Calculated properties

Task: estimate the r2SCAN meta-GGA result for Hf substituting for Ti in beta-Ti3Au (Pm-3n) (8.33% Hf).
Answer: a 5.119 Å, average nearest-neighbor distance at the 14-coordinate dopant site 2.996 Å and lattice volume change on a per-atom basis 1.846 %

Q: What does DFT (PBEsol) give for a neutral lithium antisite on the copper site (site 1 of 2) in LiCu<sub>3</sub> (I4/mmm) (Li-rich case, periodic cell with 32 atoms)?
A: The E<sub>form</sub> is 0.04 eV.

Task: estimate the DFT (PBE) result for spinel Si<sub>2</sub>GeN<sub>4</sub>.
Answer: calculated density 4.879 g/cm^3, average nearest-neighbour interatomic distance 1.888 Å, a 7.954 Å, Si–neighbour distance averaged over the 4 closest atoms 1.900 Å and Ge–neighbour distance averaged over the 4 closest atoms 1.884 Å

Task: estimate the PET-OMAD-S (machine-learned potential) result for the (100) surface plane of MgZnHgTe<sub>3</sub> (Imm2) (4.5-Å-thick slab).
Answer: surface energy σ 0.23 J m⁻²

Q: What does PET-OMAD-S (machine-learned potential) give for ordered Al<sub>1.5</sub>Ga<sub>0.5</sub>O<sub>3</sub> (Cm)?
A: The volume is 9.8 Å³ per atom.

Task: estimate the DFT (PBE) result for the neutral oxygen vacancy (next to 1 W) in alpha-tungstia (P4/nmm) (supercell of 32 atoms) (remark: doubtful).
Answer: total magnetic moment per cell 0.422 Bohr magnetons and highest spin moment of any atom 0.096 Bohr magnetons

Task: estimate the DFT (PBE) result for ordered Ta<sub>1.5</sub>Nb<sub>0.5</sub>O<sub>5</sub> (Pm).
Answer: calculated density 5.306 g/cm^3, average nearest-neighbour interatomic distance 1.869 Å, a 5.736 Å, b-axis length 3.598 Å, unit-cell edge length c 12.06 Å and conventional unit-cell parameter β 90.03 °

Q: What does DFT (PBE) give for AuAl (P2<sub>1</sub>/m)?
A: The a is 6.342 Å, the b-axis length is 3.481 Å, the unit-cell edge length c is 6.389 Å, the calculated density is 10.54 g/cm^3, the average nearest-neighbour interatomic distance is 2.619 Å and the conventional unit-cell parameter β is 90.23 °.
Experimentally, it has a density of 10.7 g/cm³ (monoclinic B31).

Q: What does DFT (PBEsol) give for the (001) surface plane of bcc indium metal (11.2-Å-thick slab)?
A: The electron work function is 3.90 eV.
Experimentally, In (I4/mmm) has a work function of 4.12 eV.

Task: estimate the DFT-LDA result for In<sub>3</sub>GaTe<sub>2</sub>Se<sub>2</sub> (P3m1).
Answer: computed occupied-unoccupied gap 0.088 eV

Task: estimate the DFT-LDA result for the (10-10) surface plane of η-MgZn<sub>2</sub> (13.4-Å-thick slab).
Answer: mean density of states in a window of roughly ±0.2 eV centred on E<sub>F</sub> 0.318 states/eV per atom

Task: estimate the r2SCAN+rVV10 result for a neutral Mo vacancy in VMoN2 (P-3m1) (36-atom cell).
Answer: mean density of states in a window of roughly ±0.4 eV centred on E<sub>F</sub> 0.433 states/eV per atom

Q: What does DFT (PBE) give for a thin (100)-oriented layer of HfTi<sub>2</sub> (parent-cubic {111} orientation, thickness of about 7 Å, with replacement of the outermost titanium by niobium)?
A: The mean density of states in a window of roughly ±0.2 eV centred on E<sub>F</sub> is 1.513 states/eV per atom.

Task: estimate the r2SCAN meta-GGA result for B substituting for Zn in MgCd2ZnS4 (P3m1) (1 in 4).
Answer: average nearest-neighbor distance at the 4-coordinate dopant site 1.971 Å and lattice volume change on a per-atom basis 1.628 %

Q: What does PBE+D3 give for the (11-20) surface of PbSiC2 (R3m) (6.8 Å film)?
A: The EA is 3.52 eV.

Q: What does SCAN give for Ge4Te3Se (R3m)?
A: The computed E<sub>g</sub> is 0.38 eV.

Task: estimate the PET-OMat-S (machine-learned potential) result for the neutral tin vacancy (site 1 of 3) in ordered Si<sub>0.5</sub>Sn<sub>0.5</sub> (P3m1) (Si-rich case, periodic cell with 24 atoms).
Answer: E<sub>form</sub> 2.27 eV

Task: estimate the DFT (PBE) result for PbAl<sub>2</sub> (P-3m1).
Answer: mean density of states in a window of roughly ±0.4 eV centred on E<sub>F</sub> 0.473 states/eV per atom

Task: estimate the DFT (PBEsol) result for the (11-20) surface plane of InBP<sub>2</sub> (R3m) (3.6-Å-thick slab).
Answer: EA 4.23 eV

Task: estimate the DFT (PBEsol) result for a neutral interstitial lithium atom in ordered Al<sub>0.75</sub>In<sub>0.25</sub>P (P-43m) (supercell size: 32 atoms, reference: pure elements).
Answer: E<sub>form</sub> 0.29 eV

Q: What does DFT (PBE) give for a gallium dopant on a cobalt site in Fe<sub>7</sub>Co (Im-3m) (1 out of 4)?
A: The a is 5.691 Å, the average nearest-neighbor distance at the 8-coordinate dopant site is 2.509 Å and the lattice volume change on a per-atom basis is 0.479 %.

Q: What does WC give for the (110) surface plane of ordered Ta<sub>0.25</sub>Nb<sub>0.75</sub> (Fm-3m) (11.7-Å-thick slab)?
A: The electron work function is 4.94 eV.

Task: estimate the PW91 result for rock-salt lead monotelluride (Fm-3m).
Answer: volume 35.1 Å³ per atom
When it is measured, the volume is 33.90 Å³/atom (diffraction).

Q: What does DFT (PBE) give for Ru<sub>2</sub>Pt (Immm)?
A: The volume is 14.4 Å³ per atom.

Task: estimate the DFT (PBEsol) result for BiAuO<sub>3</sub> (Ama2) (remark: doubtful).
Answer: heat of formation -0.74 eV atom⁻¹

Q: What does r2SCAN+rVV10 give for a neutral Al vacancy (site 1 of 3) in In2Al3SbAs4 (P1) (30-atom cell, from the pure elements) (remark: doubtful: it includes the strain energy of another functional's geometry)?
A: The E<sub>form</sub> is 2.75 eV.

Q: What does DFT (PBEsol) give for the (11-20) surface plane of wurtzite cadmium(II) telluride (6.9-Å-thick slab)?
A: The average nearest-neighbour interatomic distance is 2.754 Å, the height difference between the highest and lowest nuclei in the film is 4.931 Å and the minimum interatomic distance is 2.734 Å.

Task: estimate the DFT-LDA result for the neutral selenium vacancy (site 1 of 4) in PtMo<sub>3</sub>Se<sub>8</sub> (Pmm2) (supercell of 24 atoms).
Answer: mean density of states in a window of roughly ±0.4 eV centred on E<sub>F</sub> 0.299 states/eV per atom

Task: estimate the r2SCAN meta-GGA result for the (110) surface of Pt (Fm-3m) (4.2 Å film).
Answer: surface energy σ 2.20 J m⁻²
Experiment gives Pt (Fm-3m) a mean surface energy of 2.28 J/m² (polycrystal).

Task: estimate the MACE-MPA-0 (machine-learned potential) result for Ti<sub>3</sub>Co<sub>3</sub>Si<sub>2</sub>Ge (P-6).
Answer: transverse wave speed c<sub>T</sub> in a polycrystalline solid 3.464 km s⁻¹ and Debye temperature from elastic wave velocities 488.5 K

Task: estimate the HSE06@PBE result for the (10-10) surface plane of AlIn<sub>2</sub>Ga<sub>3</sub>As<sub>6</sub> (P31m) (6.1-Å-thick slab).
Answer: EA 4.16 eV

Task: estimate the r2SCAN meta-GGA result for Na<sub>2</sub>ZnTaO<sub>4</sub> (P-6m2).
Answer: mean density of states in a window of roughly ±0.4 eV centred on E<sub>F</sub> 0.115 states/eV per atom